Crystal	Space group	System	experiment	Method	Remark	Result
TaSSe	-	atomically thin sheet, +1% biaxial strain in its plane	-	SevenNet-0 (machine-learned potential)	-	energy relative to the unstrained cell 1.962 meV/atom; mean in-plane stress, positive in tension 0.929 N/m
orthorhombic CuSbS₂	Pnma	+1.8% shear strain between [100] and [001]	unstrained CuSbS2 (Pnma): smallest direct gap = 1.6 eV (300 K, optical absorption)	HSE06	-	computed smallest direct gap 1.814 eV
monoclinic InSb₃Se₃Te₃	Cm	-	-	PET-OMAD-S (machine-learned potential)	doubtful: it includes the strain energy of another functional's geometry	energy of formation -0.15 eV per atom
orthorhombic AgFeF₃	Pnma	-	-	r2SCAN	-	largest spin moment on one atom 3.690 μB
hexagonal ordered Ti₀.₅Zr₀.₅N	P-6m2	-	-	LAK	doubtful	mean Fermi velocity 4.013 10⁵ m/s
hexagonal WV₂ReS₈	P-6m2	+3% shear strain between [1-100] and [0001]	-	PBE+D3(BJ)	-	density of states within about 0.4 eV of the Fermi level 0.501 states/eV per atom; spin polarisation near the Fermi level -5.98 %; largest spin moment on one atom 0.467 μB; energy relative to the unstrained cell 0.921 meV/atom; shear stress 0.566 GPa
NaCl-type AgCl	-	+1% biaxial strain in the (001) plane	unstrained AgCl (Fm-3m): highest zone-centre phonon = 119 cm⁻¹ (25 K, far-infrared reflection)	LDA	without LO-TO splitting	top optical phonon 148 cm⁻¹
monoclinic InGa₂AlP₄	Cm	-	-	PBE	-	lattice constant a 13.16 Å; lattice constant b 3.966 Å; lattice constant c 6.890 Å; density 3.797 g/cm³; mean distance to the nearest neighbour 2.399 Å; β of the conventional cell 99.95 °
RbSbCrO4	R-3	-	-	PBE+U	-	largest spin moment on one atom 2.940 μB
tetragonal Ca₂VNbO₆	P4/mmm	-	-	PBE	-	volume 12.2 Å³ per atom
2H-MoTe2	P63/mmc	+2% biaxial strain in the (0001) plane	unstrained MoTe2 (P63/mmc): density = 7.7 g/cm³; unstrained MoTe2 (trigonal prismatic coordination, P63/mmc): a = 3.517 Å	rev-vdW-DF2	-	lattice constant a 3.605 Å; lattice constant c 13.92 Å; density 7.446 g/cm³; mean distance to the nearest neighbour 2.745 Å; shortest distance from Te to its first shell of neighbours 2.745 Å; longest distance from Te to its first shell of neighbours 2.745 Å
cubic BaZrO₃	-	at 4.5 GPa	BaZrO3 (perovskite, Pm-3m) at ambient pressure: band gap = 5.0 eV (powder, optical spectroscopy)	GW (G0W0@PBE)	-	computed band gap 4.59 eV
CoAgCu2Al6	P3m1	-1.6% uniaxial strain along [0001]	-	PBEsol	doubtful	energy relative to the unstrained cell 3.072 meV/atom
monoclinic ordered Zr₀.₅Ti₀.₅Cl₄	P2	+1% biaxial strain in the (001) plane	-	r²SCAN+D3(BJ)	-	longest distance from Ti to its first shell of neighbours 2.573 Å; strain normal to the (001) plane -0.354 %
Mn7CrP2As4	Cm	-	-	PBE	-	largest spin moment on one atom 2.600 μB
LiAuTe	P63/mmc	-	-	PBE+D3(BJ)	doubtful: it relaxed to a cell whose proportions differ from the given one's by over 8%	energy of formation -0.34 eV per atom
wurtzite Si₀.₅Ge₀.₅	-	-1.5% uniaxial strain along [1-100]	-	PW91	-	energy relative to the unstrained cell 2.321 meV/atom; uniaxial stress, positive in tension -2.217 GPa
orthorhombic ordered Si₀.₅Ge₀.₅C₇	Imm2	-1.5% biaxial strain in the (001) plane	-	GFN1-xTB (tight binding)	-	volume 7.0 Å³ per atom
trigonal Nb₆CN₂	P-3m1	-	-	PBEsol	-	energy of formation -0.84 eV per atom
rhombohedral ordered Si₃.₅Ge₁.₅C₂	R3m	at 3 GPa	-	rev-vdW-DF2	-	lattice constant a 3.023 Å; lattice constant c 74.07 Å; density 3.932 g/cm³; mean distance to the nearest neighbour 2.063 Å; shortest distance from C to its first shell of neighbours 1.850 Å; longest distance from C to its first shell of neighbours 1.911 Å
HfSiO4	P-6m2	-	-	r2SCAN	-	mean electron mass 0.65 electron masses
Nb2RuCo	P4/mmm	-	-	PBE	-	lattice constant a 3.104 Å; lattice constant c 6.336 Å; density 9.407 g/cm³; mean distance to the nearest neighbour 2.687 Å
Sb₂Se₃	-	atomically thin sheet, +2% biaxial strain in its plane	-	PBEsol	-	computed band gap 0.61 eV
monoclinic GaAl₃AsSb₃	Cm	-1% biaxial strain in the (100) plane	-	GLLB-SC	-	mean electron mass 0.10 electron masses